First-principles data

BEEF-vdW gives RuO2 (Pa-3) a spin moment per Ru atom of 0.00 μ_B.
PBE0 predicts that Ba4Ru3O10 (Cmce) has a spin moment per Ru atom of 1.25 μ_B. As measured, Ba4Ru3O10 (Cmce) has an ordered moment of 1 μB (for Ru, roughly, the largest, on the Ru at the trimers' ends).
BEEF-vdW predicts that nine-layer rhombohedral BaRuO3 has a spin moment per Ru atom of 0.79 μ_B.
optB88-vdW predicts that B2 RuGa has a spin moment per Ru atom of 0.00 μ_B.
revPBE+D3 gives layered perovskite Sr2RuO4 a spin moment per Ru atom of 0.00 μ_B.